DFT results

Pd5PbAs (space group No. 123); PET-MAD-S 1.6 (machine-learned potential); cell volume per atom 16.8 Å3/atom
Pb2CdSnS4 (space group R-3m); HSE06; formation energy from the elements -0.52 eV per atom
VPt4Si5 (space group No. 156), +2.4% (0001) biaxial strain, out-of-plane dimension fixed; r2SCAN; electronic density of states near the Fermi level (within about 0.2 eV) 0.342 states/eV per atom; E_strained − E_unstrained 20.92 meV per atom; half-trace of the in-plane stress tensor (compression negative) 8.216 GPa
C2H6Zn (space group P21/c); rVV10 (remark: doubtful: two programs disagree under rVV10); cell volume per atom 9.6 Å3/atom; vs measured: volume = 10.61 Å³/atom (150 K, diffraction)
Ba2ZrPdO6 (space group No. 225); PBEsol (remark: doubtful); conduction-band effective mass 0.38 m₀
Pt5Au (space group No. 65); MACE-MPA-0 (machine-learned potential); cell volume per atom 16.0 Å3/atom
Mg2CdSn3O6 (space group Cm), +6.75% shear strain between [100] and [010]; rev-vdW-DF2; hole effective mass (harmonic mean over directions) 0.883 m₀; E_strained − E_unstrained 1.715 meV per atom; shear stress τ 0.478 GPa
Pt5Si (space group No. 189); MVS; calculated energy band gap 0.00 eV